Simulation summary

| compound | symmetry | system | method | remark | computed band gap [eV] | experimental value |
|---|---|---|---|---|---|---|
| La$_7$In | Fm-3m, No. 225 | ε_[110] = +4.5%, uniaxial | LDA | - | 0.00 | - |
| 1:2 ordered perovskite Ba$_3$CaTa$_2$O$_9$ | - | +4.5% shear, axes [1-100] and [11-20] | rVV10 | - | 3.19 | - |
| VNi$_2$Sn | Fm-3m, No. 225 | using the NbNi$_2$Sn cell parameters | PBEsol | - | 0.00 | - |
| LiBaAs | P-6m2, No. 187 | - | LDA | - | 0.44 | - |
| V$_2$PdSi$_2$ | Immm, No. 71 | - | HSE06 | - | 0.00 | - |
| Ag$_4$SnIn | P4/mmm, No. 123 | - | PBEsol | - | 0.00 | - |
| CaFe$_2$I$_6$ | C2/m, No. 12 | - | rVV10 | doubtful: two programs disagree under rVV10 | 0.18 | - |
| ScInZnSe3 | Cmcm | -1% biaxial strain in the (010) plane | HSE06 | - | 1.82 | - |
| Cs$_3$H$_2$F | Fmmm, No. 69 | - | HSE06 | - | 3.58 | - |
| ScHf2N2 | Immm | - | HSE06 | - | 0.00 | - |
| ScFBrI | R3m, No. 160 | - | LAK | - | 2.01 | - |
| ilmenite-type ZnSnO$_3$ | - | - | HSE06 | - | 3.42 | optical gap 3.7 eV (at an unstated temperature, by optical absorption) |
| NaSrP | R-3m, No. 166 | - | HSE06 | - | 1.55 | - |
| Ag$_2$HfBr$_6$ | P-31m, No. 162 | - | DD-r²SCANH | - | 4.43 | - |
| NaTaOCl$_4$ | C2, No. 5 | - | DD-RSH-CAM | - | 5.26 | - |
| LiMgBO$_3$ | P-1, No. 2 | using the LiCdBO$_3$ cell parameters | HSE06 | - | 5.91 | - |